DFT results

half-Heusler HfNiSi (at p = 4 GPa) was studied in GGA-PBEsol (remark: without LO-TO splitting), where its top optical phonon equals 323 cm⁻¹. Al5Co (P2/m) was studied in GGA-PBEsol (remark: without LO-TO splitting), where its top optical phonon equals 414 cm⁻¹. K4CdSb2 (R-3m) was studied in PET-MAD-S 1.6 (machine-learned potential) (remark: without LO-TO splitting), where its top optical phonon equals 220 cm⁻¹. Within r²SCAN, PtRhRu2 (I4/mmm) (remark: without LO-TO splitting) is found to have a top optical phonon of 220 cm⁻¹. Bi2FO4Y (P4/mmm) was studied in PET-OMat-S (machine-learned potential) (remark: without LO-TO splitting), where its top optical phonon equals 541 cm⁻¹. Within GGA-PBEsol, wurtzite OZn (remark: without LO-TO splitting) is found to have a top optical phonon of 532 cm⁻¹. In the lab, it shows a highest zone-centre phonon of 551.7 cm⁻¹ (single crystal, 10 K, inelastic neutron scattering). Within PET-MAD-S 1.6 (machine-learned potential), fluorite-type H2Lu (biaxially strained by +0.75% in the (001) plane) (remark: without LO-TO splitting) is found to have a top optical phonon of 1232 cm⁻¹. As measured, unstrained H2Lu (Fm-3m) has a highest zone-centre phonon of 1200 cm⁻¹ (powder, Raman spectroscopy). Within GGA-PBEsol, GePd2Si (Pmm2) (remark: without LO-TO splitting) is found to have a top optical phonon of 306 cm⁻¹. cubic K3Sb was studied in GGA-PBEsol (remark: without LO-TO splitting), where its top optical phonon equals 119 cm⁻¹. rocksalt BrLi (Fm-3m) was studied in GGA-PBEsol (remark: without LO-TO splitting), where its top optical phonon equals 181 cm⁻¹. Measurements on BrLi (Fm-3m) find a highest zone-centre phonon of 171 cm⁻¹ (film, 295 K, far-infrared transmission minimum). Within PET-OMAD-S (machine-learned potential), HfRh3 (Pm-3m) (remark: without LO-TO splitting) is found to have a top optical phonon of 209 cm⁻¹. CN2NbW2 (P-6m2) was studied in GGA-PBEsol (remark: without LO-TO splitting), where its top optical phonon equals 703 cm⁻¹. Within r²SCAN, AgMo3 (Cmmm) (remark: without LO-TO splitting) is found to have a top optical phonon of 251 cm⁻¹. AgAl5Ta2 (P4/mmm) was studied in GGA-PBEsol (remark: without LO-TO splitting), where its top optical phonon equals 321 cm⁻¹. LaNi2Si2 (I4/mmm) was studied in GGA-PBEsol (remark: without LO-TO splitting), where its top optical phonon equals 342 cm⁻¹. Within GGA-PBEsol, zincblende GeSn (remark: without LO-TO splitting) is found to have a top optical phonon of 228 cm⁻¹. hcp Ru (P63/mmc) (at 9 GPa) was studied in GGA-PBEsol (remark: without LO-TO splitting), where its top optical phonon equals 285 cm⁻¹. AuInPdSb (P3m1) was studied in PET-OMat-S (machine-learned potential) (remark: without LO-TO splitting), where its top optical phonon equals 180 cm⁻¹. Within GGA-PBEsol, CaP6 (Pm-3m) (remark: without LO-TO splitting) is found to have a top optical phonon of 497 cm⁻¹. Within GGA-PBEsol, rocksalt CHf (at p = 4 GPa) (remark: without LO-TO splitting) is found to have a top optical phonon of 467 cm⁻¹. rhombohedral GaLaO3 (R-3c) was studied in GGA-PBEsol (remark: without LO-TO splitting), where its top optical phonon equals 697 cm⁻¹. Within PET-OMAD-S (machine-learned potential), gamma-TiAl (P4/mmm) (at 2 GPa) (remark: without LO-TO splitting) is found to have a top optical phonon of 316 cm⁻¹. Within GGA-PBEsol, nitratine (NaNO3) (R-3c) (remark: without LO-TO splitting) is found to have a top optical phonon of 1412 cm⁻¹. In experiments on NaNO3 (R-3c), the highest zone-centre phonon is 1384 cm⁻¹ (powder, film, micro-Raman). AsFeNb (F-43m) was studied in GGA-PBEsol (remark: without LO-TO splitting), where its top optical phonon equals 290 cm⁻¹.